{"formula": "Al5 Cu3 Ir1 Pt1", "sg": "No. 99", "xc": "hybrid DFT (HSE06)", "theoretical energy gap [eV]": 0.0}
{"formula": "C₃₄H₄₄", "sg": "No. 2", "case": "at 0.5 GPa", "xc": "rVV10", "remark": "doubtful: the cell isn't fully relaxed", "theoretical energy gap [eV]": 1.4}
{"formula": "C₈H₄Cl₂N₂", "sg": "No. 15", "xc": "r2SCAN+D3(BJ)", "theoretical energy gap [eV]": 2.8}
{"formula": "Se2 Ta1", "sg": "No. 166", "case": "on the lattice of TaS2", "xc": "rVV10", "theoretical energy gap [eV]": 0.0, "experiment": "unstrained Se2 Ta1 (P63/mmc): band gap = 0 eV (a metal, no gap)"}
{"formula": "C3 Fe4 O1", "sg": "No. 166", "xc": "hybrid DFT (HSE06)", "remark": "doubtful: the cell isn't fully relaxed", "theoretical energy gap [eV]": 0.0}
{"formula": "ordered AlAs₀.₇₅Sb₀.₂₅", "sg": "No. 115", "xc": "hybrid DFT (HSE06)", "theoretical energy gap [eV]": 1.7}
{"formula": "β-TaNO", "sg": "P21/c", "xc": "r2SCAN0", "theoretical energy gap [eV]": 4.2, "experiment": "band gap = 2.5 eV"}
{"formula": "Fe10AlGa5", "sg": "Immm", "xc": "DFT-PBEsol", "theoretical energy gap [eV]": 0.0}